Computed values

Crystal  Symmetry  System  Theory  Result  observed
cubic SnTa  P213, no. 198  -  DFT (LDA)  average DOS within approximately ±0.2 eV of the Fermi level 0.385 states/eV per atom  -
orthorhombic SnNb5  Cmmm, no. 65  -  DFT-HSE06  average DOS within approximately ±0.2 eV of the Fermi level 0.621 states/eV per atom; G_H 58.32 GPa; VRH Young's modulus 157.6 GPa; VRH Poisson's ratio 0.351; isotropic aggregate V_P 5.368 km/s; isotropic aggregate V_S 2.573 km/s  -
monoclinic Ga2SeTe2  Cc, no. 9  -0.5% biaxial strain parallel to (010)  DFT (LDA)  calculated band gap E_g 1.05 eV  unstrained Ga2SeTe2 (defect zincblende, vacancies without long-range order, F-43m): band gap 1.27 eV (optical transmission and reflectance)
triclinic ZnK3F6  P-1, no. 2  -1.5% biaxial strain parallel to (001)  DFT-r2SCAN  cell volume per atom 16.1 Å3/atom  -